Computed values

Eu2FeH6 [Fm-3m], (001)-plane biaxial strain: +0.5% by r²SCAN → volume per atom 11 A^3/atom
RbTaOIBr3 [P1] by rVV10 → volume per atom 30 A^3/atom
LuCo2Ge2 [Fmmm] by GGA-PBEsol → volume per atom 15 A^3/atom
Sr2Cu [I4/mmm] by rMS-RPBEl → volume per atom 37 A^3/atom
Cs2P2SO5 [Imm2] by SevenNet-l3i5 (machine-learned potential) → volume per atom 25 A^3/atom
Ti3NbGa2N2 [P3m1] by HSE → volume per atom 13 A^3/atom
BaSrAuAs [F-43m] by HSE → volume per atom 30 A^3/atom
SrPdZnAl2 [I4mm] by optB88-vdW → volume per atom 21 A^3/atom
Au2N2C2SO [Pm], (001)-plane biaxial strain: +1% by PET-OMat-S+D3(BJ) (machine-learned potential) → volume per atom 18 A^3/atom
Sc2Se3 (scandium sesquiselenide) [Immm] by r²SCAN → volume per atom 25 A^3/atom
Be4CdS5 [I-4m2] by GGA-PBEsol → volume per atom 16 A^3/atom
Zn5S2SeTe2 [Cm] by r²SCAN → volume per atom 24 A^3/atom
Na3Ag3Sb2 [R-3m] by MACE-MPA-0 (machine-learned potential) → volume per atom 27 A^3/atom
ScP (scandium monophosphide) [P63/mmc] by GGA-PBEsol → volume per atom 18 A^3/atom [expt.: ScP (Fm-3m): volume = 18.74 Å³/atom (diffraction)]
NaTlS [P3m1] by GGA-PBEsol → volume per atom 26 A^3/atom
Ag2TiSe3 [Imm2] by r²SCAN → volume per atom 26 A^3/atom
Be2PN3 [Cmc21] by GGA-PBEsol → volume per atom 8 A^3/atom
MgAs2O4 [C2/m] by MACE-MPA-0 (machine-learned potential) → volume per atom 16 A^3/atom
FePt2Ni [P4/mmm] by GGA-PBEsol → volume per atom 13 A^3/atom
MnP-type PtGe [Pnma], +3% biaxial strain in the (001) plane by PET-OMat-S (machine-learned potential) → volume per atom 17 A^3/atom [expt.: unstrained PtGe (Pnma): volume = 16.08 Å³/atom (diffraction)]
LaNbO4 (lanthanum orthoniobate) [P21/c] by GGA-PBEsol → volume per atom 14 A^3/atom [expt.: LaNbO4 (C2/c): volume = 13.95 Å³/atom (diffraction)]
ordered CsGeBr0.5Cl2.5 [Cm] by GGA-PBEsol → volume per atom 30 A^3/atom
TaNb5C3 [Cm] by GGA-PBEsol → volume per atom 14 A^3/atom
ordered W0.75Mo0.25Ge0.25Si1.75 [P4mm] by rVV10 → volume per atom 14 A^3/atom